Calculated properties

When the (110) surface of zinc-blende GaP in F-43m (7.7 Å film) is calculated with PBE+D4, the ionization energy is 5.31 eV. Experimentally, the (110) surface of GaP (F-43m) has an ionisation energy of 5.95 eV ((110) face).